Simulation summary

compound	space group	case	experimental value	functional	calculated VBM–CBM gap [eV]
monoclinic C6H11I3N2O	P21/c, no. 14	-	-	DFT-HSE06	3.09
Cu2Sb-type manganese aluminum germanide	-	-	band gap = 0 eV (metallic, no gap)	HISS	0.00
rhombohedral Cs3K2AgSb2	R-3m, no. 166	(10-10) in-plane biaxial strain of -3.6%, no out-of-plane cell relaxation	-	sX-LDA	1.32
hexagonal In5C3As	P63mc, no. 186	-	-	DFT-r2SCAN	0.00
trigonal PbZnS2O8	P-3, no. 147	lattice parameters set to BaZnS2O8 values	-	RS-DDH	7.31
orthorhombic CdHg3Te4	Pmn21, no. 31	-	-	DFT-PBEsol	0.00
monoclinic Rb2PdHg2Cl8	C2/m, no. 12	-	-	M06-SX	4.11
orthorhombic La4Ir3Ge	Pmm2, no. 25	external pressure of 3 GPa	-	DFT-r2SCAN	0.00
TiNb5Ir2	P-4m2	-	-	N12	0.00
hexagonal LaGa2	P6/mmm, no. 191	+1% uniaxial deformation along [1-100]	unstrained LaGa2 (P6/mmm): band gap = 0 eV (a metal, no gap)	HISS	0.00
monoclinic NbP2 (niobium diphosphide)	C2/m, no. 12	(010) in-plane biaxial strain of -3%, no out-of-plane cell relaxation	-	DFT-HSE06	0.00
tetragonal Ru2Co11NiZn2	I4/mmm, no. 139	(001) biaxial strain, ε = -2%	-	PBEsol+DMFT	0.00
orthorhombic CdZnO2	Pmmm, no. 47	external pressure of 8 GPa	-	DFT (LDA)	0.00
C14H10	P21	at 3 GPa	-	HSE06+D3(BJ)	3.36
monoclinic EuS2	P21/c, no. 14	-	-	r2SCAN+SOC	0.00
rhombohedral InSbS2	R3m, no. 160	(0001) biaxial strain, ε = +1.5%	-	r2SCAN50	2.15
trigonal Sc2CdGeO5	P3m1, no. 156	-	-	DFT-HSE06	2.37
monoclinic YAgSSe	P21, no. 4	-	-	DFT-HSE06	1.97
tetragonal Nb2Co3Al	P4/mmm, no. 123	-	-	DFT-PBEsol	0.00
monoclinic ScCrW4	Cm, no. 8	-	-	HSE12	0.00
monoclinic SrMg3Ge8O20	Pm, no. 6	-	-	DFT-HSE06	4.64
tetragonal Hf3TaMn4	P4/mmm, no. 123	-	-	AM05	0.00
C2H6Zn	P21/c	at 4 GPa	-	HSE12	5.53
cubic Ag4HF3	Pm-3m, no. 221	-	-	evGW0@PBEsol	1.36
monoclinic SiF4 (tetrafluorosilane)	C2/c, no. 15	(001) biaxial strain, ε = -1%	-	rVV10	7.46
CsRbK2Sr4Bi4	I4mm	-0.8% biaxial strain in the (001) plane	-	DFT (LDA)	0.49
rhombohedral Sn2Ge5Se7	R-3m, no. 166	(0001) biaxial strain, ε = -1.5%	-	DFT-r2SCAN	0.00
tetragonal La2PdCuSb2O2	P-4m2, no. 115	-	-	DFT-r2SCAN	0.00
orthorhombic La4PdO8	Cmmm, no. 65	-	-	PBE0	3.50
trigonal Cd5ZnSTe5	P3m1, no. 156	-	-	r2SCAN-L	0.66
C6Cl4Te6Ru2	C2/m	at 2 GPa	-	DFT-HSE06	1.70
C4H5NO4S	P-1	+4.5% biaxial strain in the (001) plane, other dimensions held	-	optB88-vdW	3.81